Formula & Symmetry & Case & Theory & Remark & Result & experiment \\
\hline
AlZn$_2$AgCa & Imm2 & - & DFT-r2SCAN & - & density 5.184 g/cm³; mean distance to the nearest neighbour 2.687 Å; lattice constant a 4.125 Å; lattice constant b 4.133 Å; lattice constant c 11.49 Å; mean distance from the Ca site to its 16 nearest neighbours 3.365 Å & - \\
Al$_7$As$_2$Sb$_5$ & R3m & -1% uniaxial strain along [11-20] & DFT-HSE06 & without LO-TO splitting & highest zone-center phonon frequency 371 cm-1 & - \\
Cd$_3$Mg$_2$S$_5$ & R$\bar{3}$m & - & DFT-r2SCAN & - & volume 19.3 Å³/atom & - \\
Ba2CdH6 & Fm-3m & - & DFT-r2SCAN & - & lattice constant a 8.173 Å; density 4.783 g/cm³; mean distance to the nearest neighbour 2.191 Å & - \\
VPt & Cmmm & - & DFT-HSE06 & without LO-TO splitting & highest zone-center phonon frequency 322 cm-1 & - \\
SnTa & P2$_1$3 & - & DFT-PBEsol & - & volume 19.5 Å³/atom & - \\
InGaZnO4 & R3m & -3% biaxial strain in the (11-20) plane & DFT-r2SCAN & - & calculated smallest direct gap 1.795 eV & unstrained InGaZnO4 (R-3m): band gap = 3.27 eV (powder, optical gap) \\
NbLaCa$_2$O$_6$ & I4/m & - & r2SCAN+rVV10 & - & volume 14.4 Å³/atom & - \\
Ba$_4$Ge$_3$O$_{10}$ & I4/mmm & - & DFT-PBEsol & - & formation energy -2.32 eV/atom & - \\
AlGaO$_2$ & R$\bar{3}$m & +1.2% uniaxial strain along [1-100] & mBEEF & - & density of states within about 0.2 eV of the Fermi level 0.027 states/eV per atom; energy relative to the unstrained cell 1.709 meV/atom; uniaxial stress, positive in tension 4.064 GPa & - \\
Lu$_2$YF$_3$Br$_6$ & C2/m & - & rVV10 & - & formation energy -2.82 eV/atom & - \\
NbTa3 & Immm & at 8 GPa & DFT-HSE06 & - & lowest optical phonon at the zone centre (negative if imaginary) 104.6 cm⁻¹ & - \\
CoPtO$_2$ & R$\bar{3}$m & -1.5% biaxial strain in the (10-10) plane & PET-OMat-S (machine-learned potential) & - & volume 10.3 Å³/atom & - \\
β-AgMgSb & - & +2.25% biaxial strain in the (100) plane, other dimensions held & DFT-r2SCAN & - & density of states within about 0.2 eV of the Fermi level 0.118 states/eV per atom; energy relative to the unstrained cell 9.760 meV/atom; mean in-plane stress, positive in tension 2.921 GPa & - \\
Fe$_2$BaC$_2$ & I4/mmm & - & DFT-PBEsol & without LO-TO splitting & highest zone-center phonon frequency 628 cm-1 & - \\
AlBAsSb & Pmm2 & - & DFT-PBEsol & - & formation energy 0.19 eV/atom & - \\
LaBiAl2O6 & Imm2 & -1.5% uniaxial strain along [100] & DFT-HSE06 & - & volume 10.8 Å³/atom & - \\
TaNb4 & R-3m & - & MACE-MPA-0 (machine-learned potential) & doubtful: it relaxed to a cell whose proportions differ from the given one's by over 8% & formation energy 0.00 eV/atom & - \\
Al2GeO5 & Cmcm & - & DSH & - & calculated smallest direct gap 7.917 eV & - \\
AlIn$_2$Hf$_3$ & P4/mmm & - & DFT-r2SCAN & - & density of states within about 0.2 eV of the Fermi level 0.570 states/eV per atom; Drude plasma energy (mean over directions) 4.894 eV; Drude plasma energy (in the basal plane) 5.615 eV; Drude plasma energy (along c) 2.966 eV; resistivity times mean free path, ρλ (mean over directions) 12.52 10⁻¹⁶ Ω m²; resistivity times mean free path, ρλ (in the basal plane) 9.516 10⁻¹⁶ Ω m² & - \\
AlIn$_2$P$_2$As & P3m1 & +1% biaxial strain in the (0001) plane & PET-OMat-S (machine-learned potential) & - & energy relative to the unstrained cell 2.138 meV/atom; mean in-plane stress, positive in tension 1.311 GPa & - \\
BeTe & P$\bar{3}$m1 & - & GW (G₀W₀@PBE) & - & calculated band gap 2.85 eV & BeTe (F-43m): band gap = 2.8 eV (indirect) \\
Sn$_2$In$_7$ & P$\bar{3}$1m & - & AM05 & - & volume 25.8 Å³/atom & - \\
CaKBr$_3$ & Cmcm & -1.5% biaxial strain in the (001) plane & DFT-HSE06 & - & calculated band gap 5.70 eV & - \\
Hf2ScN & P63/mmc & - & DFT-PBEsol & - & density of states within about 0.2 eV of the Fermi level 1.034 states/eV per atom; shear modulus (Hill average) 76.42 GPa; Young's modulus (Hill average) 190.8 GPa; elastic constant C11 257.6 GPa; elastic constant C12 77.06 GPa; elastic constant C13 57.48 GPa & - \\
Pt2Cu3Ag3 & Fmmm & - & MS0 & - & density of states within about 0.4 eV of the Fermi level 0.395 states/eV per atom & - \\
CrTi$_2$ & Cmcm & -0.5% biaxial strain in the (001) plane & DFT-HSE06 & - & volume 15.0 Å³/atom & - \\
SnCu & P6/mmm & - & DFT-r2SCAN & - & density 7.912 g/cm³; mean distance to the nearest neighbour 2.715 Å; lattice constant a 5.375 Å; lattice constant c 4.585 Å; shortest distance from Sn to another atom 2.688 Å & - \\
Hg$_4$S$_3$Te & P3m1 & - & Stillinger-Weber (force field) & without LO-TO splitting & highest zone-center phonon frequency 342 cm-1 & - \\
Ti2HfNbC4 & P4mm & on the lattice of Ti2TaNbC4 & DFT-r2SCAN & - & calculated band gap 0.00 eV & - \\
ZnBe$_3$S$_2$Se$_2$ & R3m & - & DD-r2SCANH & - & calculated band gap 3.29 eV & - \\
Sn$_5$S$_4$Se & I4/mmm & - & PET-OMAD-S (machine-learned potential) & - & elastic constant C44 8.58 GPa; Poisson's ratio (Hill average) 0.323; longitudinal speed of sound in a polycrystal 3.974 km/s; transverse speed of sound in a polycrystal 2.033 km/s; elastic Debye temperature 234.6 K & - \\